Computed values

compound & space group & system & method & remark & result & lab value \\
\hline
tin platinum oxide (SnPtO$_4$) & I4$_1$md & - & HSE06 & - & computed bandgap energy 2.7 eV & - \\
Al$_3$GaN$_2$P$_2$ & Cmm2 & - & N12 & - & computed bandgap energy 0.0 eV & - \\
chalcopyrite CuTlSe$_2$ & - & - & r²SCAN & - & enthalpy of formation -0.3 eV/atom & formation enthalpy = -97.91 kJ/mol, or -0.2537 eV/atom (298 K, EMF with Cu4RbCl3I2 solid electrolyte) \\
barium magnesium gallium silicide (BaMg$_4$Ga$_2$Si) & P4/mmm & - & LDA & - & electronic density of states near the Fermi level (within about 0.2 eV) 0.331 states/eV per atom & - \\
InGa4P2As3 & R3m & -2.4% biaxial strain in the (0001) plane & r²SCAN & - & elastic strain energy 14.55 meV atom⁻¹; average in-plane stress (σ$_{xx}$ + σ$_{yy}$)/2 (tensile > 0) -4.426 GPa & - \\
Y$_4$PAsBi$_2$ & P2/m & at the lattice parameters of Sc$_4$PAsBi$_2$ & r²SCAN & without LO-TO splitting & highest phonon wavenumber at q = 0 (without LO–TO splitting) 323 cm⁻¹ & - \\
calcium silicide (Ca$_3$Si$_5$) & P$\bar{6}$2m & - & HSE06 & without LO-TO splitting & highest phonon wavenumber at q = 0 (without LO–TO splitting) 468 cm⁻¹ & - \\
Cd$_2$Be$_2$STe$_3$ & P3m1 & - & PBEsol & - & computed minimum direct energy gap 0.421 eV & - \\
titanium carbide (Ti$_6$C) & Cmmm & at the lattice parameters of Ti$_6$O & r²SCAN & - & resistivity ρ at 300 K 64 μΩ-cm & - \\
MgY3N & Pm-3m & - & rMGGAC & doubtful: the average over energy may be far from the value at the Fermi level itself, and can even change the other way & electronic density of states near the Fermi level (within about 0.2 eV) 0.856 states/eV per atom & - \\
pyrophyllite dehydroxylate (Al$_2$Si$_4$O$_{11}$) & - & +1.5% equibiaxial strain in (001) & r²SCAN+D3(BJ) & - & mean atomic volume 13 Å^3/atom & unstrained Al2Si4O11 (P-1): volume = 13.02 Å³/atom (diffraction) \\
NiAl$_2$ intermetallic & Fm$\bar{3}$m & - & r²SCAN & - & lattice constant a 5.636 angstrom; mass density 4.180 g/cm3; average nearest-neighbor distance ⟨d$_{NN}$⟩ 2.440 angstrom; mean nearest-neighbour (NN) distance of aluminum for a coordination number of 4 2.440 angstrom & - \\
magnesium metagermanate (MgGeO$_3$) & C2/m & - & PBEsol & - & conduction-band effective mass 0.34 mₑ & - \\
GaAlInB$_2$N$_5$ & Cm & - & PBEsol & - & mean atomic volume 9 Å^3/atom & - \\
Sc$_4$AgAl$_3$ intermetallic & Pmmm & - & WC & - & computed bandgap energy 0.0 eV & - \\
CdSiN$_2$ & I$\bar{4}$2d & +2.4% equibiaxial strain in (001) & LDA & - & elastic strain energy 8.790 meV atom⁻¹; average in-plane stress (σ$_{xx}$ + σ$_{yy}$)/2 (tensile > 0) 5.007 GPa & - \\